| Crystal | Space group | lab value | Method | Volume [Å³ per atom] |
|---|---|---|---|---|
| LiOH | P4/nmm, no. 129 | volume 9.08 Å³/atom (diffraction) | DFT-PBE | 9.8 |